{"compound": "In5AlP6", "space_group": "Pm", "system": "+0.75% biaxial strain in the (010) plane", "method": "PBE0-1/3", "calculated direct gap Eg,dir [eV]": 2.766}
{"compound": "TlAu2PO4", "space_group": "I-42m", "system": "on the lattice of KAu2PO4", "method": "HSE", "calculated direct gap Eg,dir [eV]": 2.103, "median optical excitation energy [eV]": 7.286}
{"compound": "NaBrF2", "space_group": "R-3m", "system": "at 10 GPa", "method": "PBE0", "calculated direct gap Eg,dir [eV]": 3.255}
{"compound": "monoclinic Cu2GeS3", "space_group": "Cc", "system": "+3.38% shear strain between [001] and [010]", "method": "HSE", "calculated direct gap Eg,dir [eV]": 1.425, "strain energy [meV per atom]": 2.586, "shearing stress [GPa]": 1.332, "experiment": "unstrained Cu2GeS3 (Cc): band gap = 1.65 eV (powder, 295 K, quantum-efficiency edge)"}
{"compound": "C8H4Cl2N2", "space_group": "C2/c", "system": "at 4 GPa", "method": "HSE06+D3(BJ)", "calculated direct gap Eg,dir [eV]": 3.221, "mh* (harmonic average over directions) [mₑ]": 1.231}
{"compound": "C24H16", "space_group": "P21", "system": "at 2 GPa", "method": "rVV10", "calculated direct gap Eg,dir [eV]": 0.790, "experiment": "C24H16 (P21): optical gap = 2.21 eV (film, UV-vis absorption onset)"}
{"compound": "Na3Mn2BiO6", "space_group": "C2/m", "system": "at 10 GPa", "method": "PBE0-1/3", "calculated direct gap Eg,dir [eV]": 3.847, "largest on-site spin moment [μB]": 3.752}
{"compound": "Rb2SCl4Br2", "space_group": "I4/mmm", "method": "r²SCAN", "calculated direct gap Eg,dir [eV]": 2.249}
{"compound": "C2I4O2Pt2", "space_group": "C2/c", "system": "-2.25% biaxial strain in the (001) plane", "method": "BEEF-vdW", "calculated direct gap Eg,dir [eV]": 1.631}
{"compound": "Hf3Si2GeN8", "space_group": "Cm", "system": "at 10 GPa", "method": "SCAN+rVV10", "calculated direct gap Eg,dir [eV]": 1.134}
{"compound": "RbZnAuTe2", "space_group": "Cmme", "system": "+2.4% biaxial strain in the (010) plane", "method": "HSE", "calculated direct gap Eg,dir [eV]": 2.483, "strain energy [meV per atom]": 3.201, "average in-plane normal stress (+ tensile, − compressive) [GPa]": 0.639}
{"compound": "Ag15P4S16Cl3", "space_group": "I-43d", "system": "+3% biaxial strain in the (110) plane, other dimensions held", "method": "AK13", "calculated direct gap Eg,dir [eV]": 2.576}